First-principles data

Compound & Space group & System & Functional & Volume [Å³ per atom] & experimental value \\
\hline
rhombohedral barium metatitanate & - & +1% biaxial strain parallel to (0001) & PET-OMAD-S+D3(BJ) (machine-learned potential) & 12.6 & unstrained BaTiO3 (R3m): volume 12.84 Å³/atom (diffraction) \\
CNNbV & R3m & - & r²SCAN & 10.0 & - \\
B$_2$PSb & P$\bar{4}$m2 & - & LDA & 14.1 & - \\
Heusler Pt$_2$ScSn & - & - & r²SCAN & 17.8 & volume 17.28 Å³/atom (diffraction) \\
HfN$_2$W & P$\bar{6}$m2 & - & GGA-PBE & 11.1 & - \\
fcc Ir & Fm-3m & - & GGA-PBE & 14.5 & volume 14.15 Å³/atom (diffraction) \\
AlAs (aluminium arsenide) & - & uniaxial [110] strain of -1.2% & PET-OMAD-S (machine-learned potential) & 22.8 & unstrained AlAs (F-43m): volume 22.67 Å³/atom (diffraction) \\
BaPbMo2O8 & I-4 & - & GGA-PBEsol & 15.5 & - \\